How well do first-principles methods describe C2H3Cd2N3O5S (C2/c)?

Volume: calculated: r2SCAN+rVV10 11.31 Å³/atom | measured: 11.53 Å³/atom (298 K, diffraction)